Computed values

1. cubic MgHfF6 [Fm-3m]: r2SCAN0 average volume per atom 15.5 Å3/atom
2. hexagonal Cu3Cd2Sn [P63/mmc]: r2SCAN average volume per atom 16.5 Å3/atom
3. La3Ir4Si4 [Immm]: PBE average volume per atom 19.8 Å3/atom
4. hexagonal LaC6 [P6/mmm]: r2SCAN average volume per atom 11.2 Å3/atom
5. hexagonal PH4Cl [P63mc]: r2SCAN+D4 average volume per atom 15.0 Å3/atom
6. tetragonal SrPd2O4 [I41/a]: r2SCAN average volume per atom 13.3 Å3/atom
7. orthorhombic Ag2O [Immm]: PBE average volume per atom 15.2 Å3/atom; vs experiment: Ag2O (Pn-3m): volume = 17.98 Å³/atom (diffraction)
8. CaMo6Se2S6 [R-3]: r2SCAN average volume per atom 19.3 Å3/atom